DFT results

Crystal & Space group & System & Theory & Remark & Result & measured \\
\hline
hexagonal In2 Pd3 Sr1 & P6/mmm & - & r2SCAN+rVV10 & - & shear modulus of elasticity 48 GPa; elastic modulus 124 GPa & - \\
Ag2Ga2SeS3 & C2 & - & HSE06 & - & calculated minimum direct band gap 2.03 eV; calculated Eg^SOC 2.01 eV & - \\
(041)-oriented orthorhombic Nb1 Se5 surface & Cmcm & - & r2SCAN+D4 & - & E_surf 0.22 J m-2 & - \\
triclinic Ca1 O8 Si3 Zn1 & P-1 & V_Si^0 center, Si-rich regime & r²SCAN & - & formation energy 12.52 eV & - \\
Pr2Co2I & P63/mmc & - & r²SCAN & - & shear modulus of elasticity 27 GPa; elastic modulus 69 GPa & - \\
orthorhombic Bi1 O7 Ti8 & Cmmm & - & r²SCAN & - & volume 12.4 A^3/atom & - \\
hexagonal Ga1 Ge1 K1 & P63/mmc & - & r²SCAN & - & formation energy E_f of the most favorable swap defect between two different elements 0.47 eV & - \\
CuPN2 & I-42d & (101) surface & r²SCAN & may be polar & E_surf 1.77 J m-2 & - \\
monoclinic As1 In3 Te3 & Cm & carriers: both & HSE06 & - & minimum vertical separation between the two lowest conduction bands near the CBM (HSE06, up to 5 eV) 0.92 eV; minimum effective mass of holes over all directions at the HSE06 level 0.16 m_0; HSE06 hole effective mass along the heaviest direction 3.00 m_0; assured valence-band density of states effective mass at the HSE06 level 0.48 m_0; Nv*K* for holes (HSE06) 1.5; assured hole Fermi surface complexity factor (HSE06) 1.5 & - \\
orthorhombic Be3 Ta2 & Cmcm & - & r²SCAN & - & D_calc 10.70 g/cm³; signed distance to the hull of all other phases (positive above) 28 meV/atom; cohesive energy (E_coh) 5.67 eV atom⁻¹; Fermi-level density of states 0.37 per eV per atom & - \\
tetragonal Sn1 Ta2 W1 & P42/mmc & - & r²SCAN & - & K0 215 GPa & - \\
(130)-oriented orthorhombic Ge1 N2 Ti4 surface & Cmcm & - & the study of adsorption in HSE06+D4 (starting from r2SCAN's structures) & - & energy change on chlorine adsorption using the HSE06 hybrid functional with Grimme's D4 dispersion -2.94 eV & - \\
Hf4Ir2In5 & Pbam & - & r²SCAN & - & volume 20.7 A^3/atom & - \\
Nb7Ga24Pb & P4/mmm & (001) surface & r²SCAN & - & E_surf 0.99 J m-2 & - \\
monoclinic Al4 Ba1 Se7 & Pc & - & GGA-PBEsol & - & volume 25.9 A^3/atom & volume 25.32 Å³/atom (93 K, diffraction) \\
orthorhombic Ba2 Cu1 Pt1 & Amm2 & - & r2SCAN+rVV10 & - & enthalpy of formation -0.44 eV atom⁻¹ & - \\
CaMgGa3 & I-4m2 & (001) surface & RPBE & - & RPBE adsorption energy of Cl -2.19 eV & - \\
Ba3PtO4 & I4/mmm & - & r2SCAN+rVV10 & - & D_calc 7.78 g/cm³; cohesive energy (E_coh) 5.37 eV atom⁻¹ & - \\
tetragonal Ca1 Os2 P2 & I4/mmm & - & r2SCAN+rVV10 & - & volume 16.0 A^3/atom & - \\
monoclinic Ca1 Pd3 Sn2 & C2/m & - & r²SCAN & - & D_calc 8.05 g/cm³; signed distance to the hull of all other phases (positive above) 36 meV/atom; cohesive energy (E_coh) 4.13 eV atom⁻¹; Fermi-level density of states 0.46 per eV per atom & - \\
orthorhombic N2 O1 Zr6 & Pnnm & - & r²SCAN & - & D_calc 6.77 g/cm³; signed distance to the hull of all other phases (positive above) 35 meV/atom; cohesive energy (E_coh) 6.72 eV atom⁻¹; Fermi-level density of states 0.70 per eV per atom & - \\
(11-2)-oriented monoclinic Al1 Na1 P3 Sr2 surface & C2/m & - & r2SCAN+rVV10 & - & E_surf 0.88 J m-2 & - \\
monoclinic Cu2 Hg1 Se1 Si1 Te3 & Cm & - & r2SCAN+rVV10 & - & magnetization M 0.00 μ_B/atom & - \\
tetragonal ordered ZnSn0.5Si0.5As2 & I-4 & - & HSE06 & - & calculated minimum direct band gap 1.35 eV; D_calc 5.09 g/cm³; signed distance to the hull of all other phases (positive above) 7 meV/atom & - \\